Sr3BiN (Pm-3m): theory against experiment

Band gap
- calculated, HSE06@PBE: 1.12 eV
- calculated, PBE0: 1.51 eV
- calculated, LAK: 0.42 eV
- calculated, DD-r2SCANH with spin-orbit coupling: 0.81 eV
- calculated, PBE: 0.29 eV
- calculated, r2SCAN: 0.60 eV
- calculated, GW (G0W0 from r2SCAN): 1.09 eV
- calculated, HSE06: 0.92 eV
- calculated, HSE06 with spin-orbit coupling: 0.60 eV
- calculated, PBE+D3(BJ): 0.32 eV
- calculated, PBEsol: 0.17 eV
- calculated, HSEsol: 0.90 eV
- calculated, GW (G0W0 from PBE): 0.54 eV
- calculated, PBE0@PBE: 1.74 eV
- experiment: 0.89 eV (powder, diffuse reflectance)

Lattice constant a
- calculated, PBEsol: 5.18 Å
- calculated, PBE: 5.257 Å
- calculated, r2SCAN: 5.23 Å
- experiment: 5.207 Å (cubic antiperovskite)